{"formula": "monoclinic V₈CrTa", "sg": "C2/m", "xc": "MACE-MPA-0 (machine-learned potential)", "isotropic shear modulus μ (Hill approximation) [GPa]": 39.42, "Young's modulus E in the Hill approximation [GPa]": 110.5, "Poisson's ratio νH in the Hill approximation": 0.401, "longitudinal sound speed in the polycrystalline material [km/s]": 5.545, "transverse acoustic velocity vT in polycrystalline form [km/s]": 2.250, "Debye temperature (elastic) [K]": 317.3}
{"formula": "hexagonal SrPdIn", "sg": "P6̄2m", "xc": "PET-OMat-S (machine-learned potential)", "remark": "without LO-TO splitting", "top zone-centre optical mode [cm-1]": 136}
{"formula": "Pb5C2Ge3", "sg": "R3m", "xc": "DFT-HSE06", "density of states within about 0.2 eV of the Fermi energy [states/eV per atom]": 0.159}
{"formula": "orthorhombic Ga₂AlP₃", "sg": "C222", "xc": "DFT-PBEsol", "incompressibility [GPa]": 85}
{"formula": "hcp Ru", "sg": "P63/mmc", "xc": "CHGNet 0.3.0 (machine-learned potential)", "average volume per atom [A^3/atom]": 14.0, "experiment": "volume 13.57 Å³/atom (diffraction)"}
{"formula": "rhombohedral NaSc₂BiO₆", "sg": "R3", "xc": "SevenNet-0 (machine-learned potential)", "average volume per atom [A^3/atom]": 13.2}
{"formula": "tetragonal ordered SrZr₀.₅Ti₀.₅N₂", "sg": "P4mm", "xc": "TASK", "calculated smallest direct gap [eV]": 1.639}
{"formula": "Sc6Fe3Zn3BC2", "sg": "C2/m", "xc": "N12", "density of states within about 0.4 eV of the Fermi energy [states/eV per atom]": 0.516}
{"formula": "monoclinic AuAs₃O₆", "sg": "P2/m", "xc": "SevenNet-l3i5+D3(BJ) (machine-learned potential)", "remark": "doubtful: it relaxed to a cell whose proportions differ from the given one's by over 8%", "average volume per atom [A^3/atom]": 13.9}
{"formula": "BaO6Br2", "sg": "C2/c", "xc": "TPSS", "remark": "doubtful", "conduction-band effective mass [m0]": 1.52}
{"formula": "tetragonal IrNi₃Cu₃", "sg": "I4mm", "xc": "MACE-MPA-0 (machine-learned potential)", "incompressibility [GPa]": 188}
{"formula": "monoclinic La₆Sb₃PSe₂", "sg": "C2/m", "xc": "MACE-MPA-0 (machine-learned potential)", "average volume per atom [A^3/atom]": 31.5}
{"formula": "Ti3FeS6", "sg": "R-3", "xc": "vdW-DF3-opt1", "density of states within about 0.2 eV of the Fermi energy [states/eV per atom]": 0.546}
{"formula": "hexagonal Ni₆CuGe", "sg": "P6̄m2", "xc": "DFT-PBEsol", "density of states within about 0.2 eV of the Fermi energy [states/eV per atom]": 1.250, "spin polarization around the Fermi energy [%]": -43.23, "maximum site-projected spin moment [μB]": 0.266}
{"formula": "orthorhombic Pd₅SnAs₂", "sg": "Immm", "case": "cell parameters taken from Ni₅SnAs₂", "xc": "DFT-HSE06", "density of states within about 0.2 eV of the Fermi energy [states/eV per atom]": 0.299}
{"formula": "monoclinic Mg₂Ni₂Ga₃", "sg": "C2/m", "xc": "PET-OMat-S (machine-learned potential)", "incompressibility [GPa]": 83}
{"formula": "tetragonal BeMg₃S₄", "sg": "I4̄2m", "case": "cell parameters taken from BeCd₃S₄", "xc": "PET-OMAD-S (machine-learned potential)", "elastic constant C44 [GPa]": 32.23, "Poisson's ratio νH in the Hill approximation": 0.286, "longitudinal sound speed in the polycrystalline material [km/s]": 6.346, "transverse acoustic velocity vT in polycrystalline form [km/s]": 3.472, "Debye temperature (elastic) [K]": 414.4}
{"formula": "monoclinic HfTi₂PdNi₃P₄", "sg": "Pm", "case": "(001) in-plane biaxial strain of -2%", "xc": "DFT-r2SCAN", "longest Pd–X distance (X = first-shell neighbor) [Å]": 3.015, "(001) out-of-plane strain [%]": 1.556}
{"formula": "CsAcTe2", "sg": "P63/mmc", "xc": "DFT-PBEsol", "conduction-band effective mass [m0]": 0.48}
{"formula": "monoclinic NBT", "sg": "C2/m", "xc": "MACE-MPA-0 (machine-learned potential)", "average volume per atom [A^3/atom]": 15.9}
{"formula": "Zr8NiPtGa2", "sg": "P422", "xc": "AM05", "density of states within about 0.4 eV of the Fermi energy [states/eV per atom]": 1.251}
{"formula": "orthorhombic Mg₂La₃YO₈", "sg": "Amm2", "xc": "DD-RSH-CAM", "calculated smallest direct gap [eV]": 5.171}
{"formula": "zinc-blende CdTe", "sg": "F-43m", "xc": "DFT (LDA)", "average volume per atom [A^3/atom]": 32.6, "experiment": "volume 34.01 Å³/atom (diffraction)"}
{"formula": "YSiGe", "sg": "P63/mmc", "xc": "OFR2", "remark": "doubtful", "density of states within about 0.2 eV of the Fermi energy [states/eV per atom]": 0.499}
{"formula": "TiSn3S6Se2", "sg": "R-3m", "xc": "DFT-r2SCAN", "average volume per atom [A^3/atom]": 23.8}
{"formula": "SrCaIr2In8", "sg": "Pmm2", "xc": "DFT-r2SCAN", "calculated VBM–CBM gap [eV]": 0.00}
{"formula": "orthorhombic Cd₄Hg₂SeSTe₄", "sg": "C222", "case": "(001) in-plane biaxial strain of -0.5%", "xc": "GAM", "strain energy [meV atom⁻¹]": 0.308, "mean in-plane normal stress in the tension-positive convention [GPa]": -0.175}
{"formula": "tetragonal Ca₂VInAl₂S₈", "sg": "P4̄2m", "xc": "r2SCAN+rVV10", "remark": "doubtful", "conduction-band effective mass [m0]": 1.33}
{"formula": "monoclinic gold trichloride", "sg": "P2₁/c", "case": "-0.5% [100] uniaxial strain", "xc": "HSEsol", "calculated smallest direct gap [eV]": 2.634}
{"formula": "cubic Ca₆Cd₂N", "sg": "Fm3̄m", "case": "(111) in-plane biaxial strain of -1%", "xc": "BEEF-vdW", "density of states within about 0.2 eV of the Fermi energy [states/eV per atom]": 0.811, "strain energy [meV atom⁻¹]": 1.348, "mean in-plane normal stress in the tension-positive convention [GPa]": -0.703}
{"formula": "trigonal GaBN₂", "sg": "P3m1", "xc": "DFT-HSE06", "calculated VBM–CBM gap [eV]": 4.78}
{"formula": "monoclinic Mn₄Bi₃", "sg": "C2/m", "xc": "DFT-HSE06", "density of states within about 0.4 eV of the Fermi energy [states/eV per atom]": 0.324, "spin polarization around the Fermi energy [%]": -1.50, "maximum site-projected spin moment [μB]": 4.259}